Simulation summary

formula, space group, method, E_f [eV per atom], experiment
LaPd6Sn, #225, r²SCAN, -0.6, -
Zr2WRe3, #166, r²SCAN, -0.3, -
ScNi4Si, #187, r²SCAN, -0.5, -
CoPd5Te4, #5, r²SCAN, -0.3, -
Cs2SrF4, I4/mmm, r²SCAN+rVV10, -3.5, -
Pt4Ge, #156, r²SCAN+rVV10, 0.0, -
Sc2Ta2W3Re2, #107, r²SCAN+rVV10, 0.0, -
PbBi2S4, P-6, r²SCAN+rVV10, -0.5, -
Ti2GeSeS4, #11, HSE, -1.1, -
half-Heusler TiIrAs, -, HSE, -1.1, -
PdHf3V8O24, #2, HSE, -2.7, -
LaCoO3, R-3c, r²SCAN, -2.5, "formation enthalpy = -1232 kJ/mol (powder, 298.15 K, acid solution calorimetry)"
K2PdP2, Cmcm, r²SCAN+rVV10, -0.6, -
CaO, P63/mmc, r²SCAN, -3.1, "CaO (cubic, Fm-3m): formation enthalpy = -635.5 kJ/mol (293 K)"
Fe2Cr3O12, #148, r²SCAN+U+rVV10, -1.6, -
Mn3Pt4Al, #123, r²SCAN, -0.8, -